First-principles data

PBE run on TlErS2 in R-3m finished: volume = 26.1 Å^3/atom; vs lab value: volume 25.43 Å³/atom (diffraction)
r2SCAN+rVV10 run on dicalcium nitride (Ca2N) in P63/mmc finished: net spin moment = 0.00 μB/atom
HSE06 run on Rb2MgCrF6 in P4/mmm finished: net spin moment = 0.00 μB/atom
DD-RSH-CAM run on Na2LiAlH6 in Fm-3m finished: theoretical electronic band gap = 5.22 eV
PBE run on lithium cyanate (LiOCN) in Cm finished: D_calc = 1.58 g/cm^3, cohesive energy = 5.46 eV atom⁻¹
r2SCAN run on LuZr5Ga4 in P4/m finished: D_calc = 7.43 g/cm^3, E_hull (compound itself excluded from the hull) = 16 meV atom⁻¹, cohesive energy = 5.01 eV atom⁻¹, DOS at E_F = 0.93 per eV per atom
r2SCAN+U+rVV10 run on manganese(II) fluoride (MnF2) in Pnma finished: theoretical minimum vertical gap between the valence and conduction bands = 3.45 eV; vs lab value: MnF2 (rutile, P42/mnm): band gap 9.0 eV
r2SCAN+rVV10 run on Na2Ti2TeO8 in P43212 finished: modulus of elasticity in shear = 20 GPa, Young's modulus E = 54 GPa
r2SCAN run on CaMn2Al2 in Immm finished: net spin moment = 0.00 μB/atom
r2SCAN run on Bi2Cu7S7 in P3m1 finished: heat of formation = -0.25 eV atom⁻¹
r2SCAN run on KSrP in P63/mmc finished: net spin moment = 0.00 μB/atom
HSE06 with spin-orbit coupling run on NaNpGeO6 in P312 finished: minimum direct gap minus fundamental gap from HSE06 with spin-orbit coupling = 0.02 eV, HSE06 band gap reduction due to spin-orbit coupling = 0.26 eV
r2SCAN+rVV10 run on zirconium phosphite (Zr(HPO3)2) in P-3m1 finished: volume = 12.3 Å^3/atom; vs lab value: volume 12.89 Å³/atom (diffraction)
r2SCAN+rVV10 run on K2BaI4 in Pbam finished: D_calc = 3.69 g/cm^3, E_hull (compound itself excluded from the hull) = 35 meV atom⁻¹, cohesive energy = 3.24 eV atom⁻¹; vs lab value: K2BaI4 (I-43d): density 4.12 g/cm³ (Eu2+-doped)
r2SCAN run on W3CrB2 in Fmm2 finished: D_calc = 14.78 g/cm^3, E_hull (compound itself excluded from the hull) = 78 meV atom⁻¹, cohesive energy = 6.86 eV atom⁻¹, DOS at E_F = 0.63 per eV per atom
r2SCAN run on W2FeB2 in P4/mbm finished: bulk modulus = 318 GPa
r2SCAN run on Lu3AgN in Pm-3m finished: theoretical electronic band gap = 0.00 eV
r2SCAN run on YBeO2F in C2221 finished: heat of formation = -3.51 eV atom⁻¹
r2SCAN+D4 run on WMo2Te6 in Cm finished: heat of formation = -0.23 eV atom⁻¹
r2SCAN+rVV10 run on Tl2F3 in P21/c finished: volume = 19.6 Å^3/atom
r2SCAN run on Pb2Tm2Te3S2 in R-3m finished: volume = 29.5 Å^3/atom
r2SCAN run on Eu2ZnH4Br2 in C2 finished: volume = 17.7 Å^3/atom
r2SCAN+rVV10 run on AuAlO3 in C2/m finished: heat of formation = -1.64 eV atom⁻¹
r2SCAN+rVV10 run on ordered Cs0.75Li0.25Cl in Amm2 finished: theoretical minimum vertical gap between the valence and conduction bands = 5.32 eV